Compound & Space group & Case & Functional & Remark & Result & observed \\
\hline
monoclinic NbAlO4 & - & neutral V_O (site 1 of 4), 36-atom cell & HSE06@PBE & - & theoretical largest eigenvalue gap in the neighborhood of the Fermi level 3.389 eV; theoretical HOMO-LUMO gap 2.242 eV & - \\
ZrHf2Se6 & R-3 & neutral V_Hf, 36-atom cell & HSE03 & doubtful: the step to a band edge, which was taken from another method's bands, may not hold here & theoretical largest eigenvalue gap in the neighborhood of the Fermi level 0.700 eV; theoretical HOMO-LUMO gap 0.000 eV & - \\
Si2GeN4 & P1 & In_Ge (site 2 of 4), 1 in 4 & r2SCAN & - & theoretical largest eigenvalue gap in the neighborhood of the Fermi level 3.655 eV; theoretical HOMO-LUMO gap 0.000 eV & - \\
malayaite (SnCaSiO5) & - & Ge_Si, 1 in 4 & PBEsol & - & theoretical largest eigenvalue gap in the neighborhood of the Fermi level 3.212 eV; theoretical HOMO-LUMO gap 3.212 eV & - \\
ordered In0.5Ga0.5P0.25As0.75 & R3m & - & PBE0 & - & theoretical largest eigenvalue gap in the neighborhood of the Fermi level 1.439 eV; theoretical HOMO-LUMO gap 1.439 eV & - \\
KMgP & Cmme & neutral H interstitial, under -4.5% of biaxial strain in the (110) plane (on the ordered crystal's own axes), 24-atom cell & HSE06@PBE & doubtful & theoretical largest eigenvalue gap in the neighborhood of the Fermi level 1.097 eV; net magnetic moment of the simulation cell (spin only) 1 μ_B & - \\
NbO2 & I41/a & - & PBEsol & - & theoretical largest eigenvalue gap in the neighborhood of the Fermi level 1.548 eV; theoretical HOMO-LUMO gap 0.152 eV & NbO2 (distorted rutile (low-temperature tetragonal), I41/a): band gap = 0.57 eV (film, 20 nm, FTIR reflectance and transmittance) \\
ordered W0.5Mo0.5S1.25Se0.75 & P3m1 & neutral H_i, 36-atom cell & GFN1-xTB (tight binding) & doubtful: it relaxed to a cell whose proportions differ from the given one's by over 8% & theoretical largest eigenvalue gap in the neighborhood of the Fermi level 0.819 eV; theoretical HOMO-LUMO gap 0.000 eV & - \\
SnKP & P6_3mc & neutral V_Sn, 24-atom cell & PBE0 & - & theoretical largest eigenvalue gap in the neighborhood of the Fermi level 0.473 eV; theoretical HOMO-LUMO gap 0.000 eV; net magnetic moment of the simulation cell (spin only) 2 μ_B; highest spin magnetic moment among all atomic sites 0.271 μ_B & - \\
SnCdO3 & R32 & N_O (4-fold site), 16.7% N & HSE03 & - & theoretical largest eigenvalue gap in the neighborhood of the Fermi level 0.731 eV; theoretical HOMO-LUMO gap 0.731 eV; net magnetic moment of the simulation cell (spin only) 1 μ_B; highest spin magnetic moment among all atomic sites 0.541 μ_B & undoped SnCdO3 (Pnma): band gap = 3.0 eV (powder) \\
alpha-Si3N4 & - & - & PBE0@PBE & - & theoretical largest eigenvalue gap in the neighborhood of the Fermi level 6.802 eV; theoretical HOMO-LUMO gap 6.802 eV & optical gap = 5.6 eV (powder, diffuse reflectance edge) \\
chalcopyrite InLiSe2 & I-42d & neutral V_In, 32-atom cell & PBEsol & doubtful: the moment doesn't fit the electron count, so bands are partly filled on this k-mesh & theoretical largest eigenvalue gap in the neighborhood of the Fermi level 1.606 eV; theoretical HOMO-LUMO gap 0.000 eV & undoped InLiSe2 (orthorhombic, Pna21): band gap = 2.86 eV (direct) \\